According to DFT-PBEsol, ordered Sc0.25Ga0.25Al0.5N [Pm] (+3% equibiaxial strain in (010)) has an electron effective mass of 0.30 mₑ.
At the revTPSS level, δ-SnAu [P6_3/mmc] (under 4 GPa) shows a V/N of 21.6 Å3/atom. As measured, SnAu (P63/mmc) at ambient pressure has a volume of 22.35 Å³/atom (diffraction).